{"compound": "C2H2N6", "space_group": "P21/c", "expt.": "volume = 9.93 Å³/atom (298 K, diffraction)", "method": "r2SCAN+rVV10", "volume [A^3/atom]": 9.3}
{"compound": "Ti2Pd2Pt", "space_group": "Cmcm", "method": "r2SCAN+rVV10", "volume [A^3/atom]": 15.2}
{"compound": "Ni4SiP", "space_group": "Pnma", "method": "r2SCAN", "volume [A^3/atom]": 11.0}
{"compound": "Ag16PtTa15O48", "space_group": "R-3", "method": "r2SCAN", "volume [A^3/atom]": 12.1}
{"compound": "Cu2InGaO4", "space_group": "P-3m1", "method": "HSE06", "volume [A^3/atom]": 12.3}
{"compound": "ScMoO4", "space_group": "P-1", "method": "r2SCANh", "volume [A^3/atom]": 11.4}
{"compound": "CuW23N48", "space_group": "C222", "method": "r2SCAN", "volume [A^3/atom]": 20.8}
{"compound": "MnFe4SiB2", "space_group": "I4/mcm", "method": "r2SCAN", "volume [A^3/atom]": 9.9}
{"compound": "hexagonal PtPb", "expt.": "volume = 21.49 Å³/atom (diffraction)", "method": "r2SCAN", "volume [A^3/atom]": 22.4}
{"compound": "Tc3NiP4", "space_group": "Pm", "method": "r2SCAN", "volume [A^3/atom]": 13.2}
{"compound": "In2SnS", "space_group": "I-42d", "method": "HSE06+D3", "volume [A^3/atom]": 29.6}
{"compound": "Pb3ZrTi2O9", "space_group": "Pmm2", "method": "r2SCAN", "volume [A^3/atom]": 13.6}
{"compound": "AgBSe2", "space_group": "I-42d", "method": "r2SCAN+rVV10", "volume [A^3/atom]": 18.8}
{"compound": "Sr2LaN2", "space_group": "R-3m", "method": "r2SCAN+rVV10", "volume [A^3/atom]": 24.8}
{"compound": "La2MnSb4", "space_group": "P-4m2", "method": "r2SCAN+rVV10", "volume [A^3/atom]": 29.1}
{"compound": "Fe2SiO4", "space_group": "Pnma", "expt.": "volume = 11.01 Å³/atom (diffraction)", "method": "r2SCAN", "volume [A^3/atom]": 10.8}